When MgOsO$_{3}$ in R$\bar{3}$ is calculated with DFT-PBE, the density of states within about 0.2 eV of the Fermi level is 0.450 states/eV per atom and the largest spin moment on one atom is 0.836 μB. We ran rigid-ion Morse (force field) on ordered Ge$_{0.25}$Si$_{0.75}$O$_{2}$ in P2/m ((001)-plane biaxial strain: +1%) and found that its volume is 8.7 Å³/atom. When In2Ga3AlN6 in Cm (+3% biaxial strain in the (001) plane) is calculated with DFT-PBEsol, the longest distance from Ga to its first shell of neighbours is 2.054 Å and the strain normal to the (001) plane is -2.424 %. When BN (boron nitride) in P$\bar{6}$m2 (pressure: 1 GPa) is calculated with rev-vdW-DF2, the lowest optical phonon at the zone centre (negative if imaginary) is 55.47 cm⁻¹. When HfNiAl$_{2}$ in I4/mmm (pressure: 4.5 GPa) is calculated with LDA (VWN), the density of states within about 0.2 eV of the Fermi level is 0.629 states/eV per atom. When MgLaLuO$_{4}$ in I4mm (pressure: 4.5 GPa) is calculated with DFT-PBE, the theoretical band gap is 2.92 eV. When Y$_{3}$PbC in Pm$\bar{3}$m is calculated with SCAN, the volume is 23.5 Å³/atom. We ran DFT-PBE on Li$_{2}$PtGa in F$\bar{4}$3m ((110)-plane biaxial strain: +3%) and found that its density of states within about 0.2 eV of the Fermi level is 0.347 states/eV per atom and its mean Fermi velocity is 8.427 10⁵ m/s. When GeBi$_{2}$Se$_{2}$Te$_{2}$ in Imm2 is calculated with DFT (LDA), the formation energy is -0.12 eV/atom. When La$_{2}$Pd$_{3}$IrGe$_{4}$ in P4mm is calculated with DFT-PBE, the volume is 19.7 Å³/atom. When double perovskite caesium silver antimony bromide in Fm$\bar{3}$m is calculated with HSEsol, the theoretical band gap is 1.58 eV. As measured, it has a band gap of 1.64 eV (double perovskite, indirect). We ran DFT-r2SCAN on ordered In$_{0.25}$Al$_{0.75}$As in P2/m (pressure: 5 GPa) and found that its volume is 18.5 Å³/atom. We ran PBE+D3(BJ) on trigonal W₃ReS₂Se₆ in P3m1, no. 156 and found that its formation energy is -0.54 eV/atom. When Cu$_{2}$ZnO$_{4}$ in I4$_{1}$/amd ((100)-plane biaxial strain: -1%) is calculated with DFT-PBEsol, the energy relative to the unstrained cell is 1.546 meV/atom and the mean in-plane stress, positive in tension is -1.921 GPa. When ordered Si$_{0.25}$Ge$_{1.75}$Mo in Pm ((001)-plane biaxial strain: +3%) is calculated with DFT-r2SCAN, the longest distance from Mo to its first shell of neighbours is 2.847 Å and the strain normal to the (001) plane is -1.381 %. When ordered W$_{0.5}$Mo$_{0.5}$Te$_{2}$ in P$\bar{6}$m2 is calculated with r2SCAN+rVV10 (remark: doubtful), the electron effective mass is 0.48 m_e. We ran PBE+rVV10L on LuCuSn in P6$_{3}$mc ((10$\bar{1}$0)-plane biaxial strain: -0.8%) and found that its density of states within about 0.2 eV of the Fermi level is 0.155 states/eV per atom. When Sr$_{2}$ZnN$_{2}$ in I4/mmm (+2% equibiaxial strain in (001), other strain components zero) is calculated with DFT-PBEsol, the mean distance to the nearest neighbour is 2.096 Å, the shortest distance from Zn to its first shell of neighbours is 1.825 Å and the longest distance from Zn to its first shell of neighbours is 1.825 Å. We ran PBE+D3(BJ) on ordered VSe$_{1.5}$Te$_{0.5}$ in P3m1 (remark: doubtful) and found that its Drude plasma energy (along c) is 1.289 eV and its resistivity times mean free path, ρλ (along c) is 94.53 10⁻¹⁶ Ω m². We ran r2SCAN0 on MnTe (manganese monotelluride) in Cmc2$_{1}$ and found that its magnetic moment is 0.00 μB/atom. We ran HSE06@PBE on CuAu-ordered Ga$_{0.5}$Al$_{0.5}$As ((001)-plane biaxial strain: +2%) and found that its theoretical smallest direct gap is 1.262 eV. When MoCo$_{2}$ in Fd$\bar{3}$m is calculated with r2SCAN+rVV10 (remark: doubtful), the shear modulus (Hill average) is 92.20 GPa, the Young's modulus (Hill average) is 243.9 GPa, the elastic constant C11 is 323.7 GPa, the elastic constant C12 is 181.8 GPa, the elastic constant C44 is 109.9 GPa and the Poisson's ratio (Hill average) is 0.323. When CuAl$_{5}$ in P$\bar{3}$m1 (uniaxially strained by -1.5% along [0001]) is calculated with EAM (force field), the energy relative to the unstrained cell is 0.884 meV/atom and the uniaxial stress, positive in tension is -1.181 GPa. When a freestanding sheet of LiAlCl$_{4}$ (lithium aluminium chloride) is calculated with DFT-HSE06, the theoretical smallest direct gap is 6.069 eV. We ran DFT-PBEsol on Pt$_{5}$Pd$_{3}$Si$_{8}$ in Pm (uniaxially strained by +1% along [001]) and found that its volume is 14.8 Å³/atom. When RuSi (ruthenium monosilicide) in P6$_{3}$/mmc is calculated with PET-OMat-S (machine-learned potential), the formation energy is -0.39 eV/atom. When RuSi (phase not stated) is measured, the formation enthalpy is -84.5 kJ/mol (298 K). We ran DFT-PBEsol on a sheet of Bi2Se2Te (+1.6% biaxial strain in its plane) and found that its energy relative to the unstrained cell is 3.885 meV/atom and its mean in-plane stress, positive in tension is 1.204 N/m. We ran AM05 on Ba$_{4}$BiSb in I4mm ((001)-plane biaxial strain: -2%) (remark: doubtful) and found that its density of states within about 0.2 eV of the Fermi level is 0.571 states/eV per atom. We ran DFT-PBEsol on Ba$_{2}$HfZrO$_{6}$ in P4/mmm (lattice fixed to that of Pb$_{2}$HfZrO$_{6}$) and found that its theoretical band gap is 3.31 eV. When BaZrS3 in P63/mmc is calculated with DFT-PBE, the formation energy is -1.79 eV/atom. We ran optB88-vdW on LaYAl2O6 in P4/mmm (at 7.5 GPa) and found that its theoretical band gap is 3.27 eV. We ran DFT-r2SCAN on karrooite (magnesium dititanate) ((100)-plane biaxial strain: +1%) and found that its lattice constant a is 3.708 Å, its lattice constant b is 9.825 Å, its lattice constant c is 10.10 Å, its density is 3.609 g/cm³, its mean distance to the nearest neighbour is 1.895 Å and its shortest distance from O to its first shell of neighbours is 1.816 Å. Measurements on MgTi2O5 (Cmcm) find a = 3.745, b = 9.728, c = 9.99 Å (diffraction, on the paper's own axes). Measurements on unstrained MgTi2O5 (Cmcm) find a density of 3.58 g/cm³.